Simulation summary

Crystal	Space group	Case	Method	Remark	Result	observed
spinel ZnSc$_2$S$_4$	-	-	r²SCAN0	-	computed energy band gap 2.52 eV	optical gap = 2.1 eV (spinel, optical absorption)
Ag$_3$CuS$_2$	#141	-	r²SCANh	-	volume per atom 18.5 Å^3/atom	volume = 18.41 Å³/atom (diffraction)
monoclinic sodium nickelate	-	-	r2SCAN	-	elastic constant C$_{33}$ 216 GPa; elastic constant C$_{44}$ 72.4 GPa; elastic constant C$_{66}$ 88.6 GPa	-
siderite (ferrous carbonate)	#167	-	vdW-DF-cx	in its own antiferromagnetic order	magnetization M 0.00 μB per atom	-
neodymium ditelluride (NdTe$_2$)	#129	-	HSE06	4f levels left out	computed energy band gap 0.00 eV	band gap = 0.48 eV
α-strontium monoaluminate	-	-	HSE06+D3	-	computed E$_g$ (direct) 6.20 eV	optical gap = 6.5 eV (onset of fundamental absorption in VUV spectra)
NaYbP$_2$S$_6$	#2	-	rVV10	-	local spin moment on Yb 0.55 μB	-
BaV$_2$O$_6$·H$_2$O	#19	-	HSE06+D3	-	a 7.320 Å; unit-cell edge length b 8.919 Å; lattice parameter c 9.698 Å	-
cobalt gallate (CoGa$_2$O$_4$)	#74	-	PBE+U	in its own antiferromagnetic order	magnetization M 0.00 μB per atom	-
Zn$_2$MoO$_4$(SeO$_3$)	#4	using the r²SCAN-relaxed structure	an optimally tuned hybrid with spin-orbit coupling	-	computed energy band gap 6.10 eV	-
dipotassium tetraborate (K$_2$B$_4$O$_7$)	#2	-	HSE06	-	computed E$_g$ (direct) 6.59 eV	-
rutile MgF2	P42/mnm	-	r²SCAN0	the highest of several in any direction	zone-center LO phonon frequency 639 cm⁻¹	-